KNaLi6Pb2O8 (space group P1)
functional: PBEsol
V/N: 12.0 Å³ per atom

LuVS4 (space group I41/amd)
functional: r2SCAN
V/N: 23.2 Å³ per atom

B2 ScAg (space group Pm-3m)
functional: PET-OMat-S (machine-learned potential)
V/N: 20.3 Å³ per atom
experiment: volume 19.86 Å³/atom (diffraction)

SiGe (space group Pmma)
functional: PET-OMat-S (machine-learned potential)
V/N: 21.9 Å³ per atom

Pb3Sn3S3Te2Se (space group Cm)
functional: SevenNet-0 (machine-learned potential)
V/N: 29.3 Å³ per atom

Zr3Sn3N8 (space group R-3m)
functional: PET-OMat-S (machine-learned potential)
V/N: 13.8 Å³ per atom

PtNi3 (space group Cmmm)
functional: MACE-MPA-0 (machine-learned potential)
V/N: 12.3 Å³ per atom

Be2Pb2As3P (space group R3m)
functional: PET-OMAD-S (machine-learned potential)
V/N: 22.4 Å³ per atom

TiZr2SiO8 (space group C2/m)
functional: optB88-vdW
V/N: 11.2 Å³ per atom

Co2Al5 (space group C2/m)
functional: MACE-MPA-0 (machine-learned potential)
V/N: 13.2 Å³ per atom
experiment: Co2Al5 (P63/mmc): volume 13.67 Å³/atom (diffraction)

TiMo5 (space group P4/mmm)
functional: PBE
V/N: 15.8 Å³ per atom

2H-SiC (space group P63mc)
functional: r2SCAN
V/N: 10.3 Å³ per atom
experiment: volume 10.34 Å³/atom (diffraction)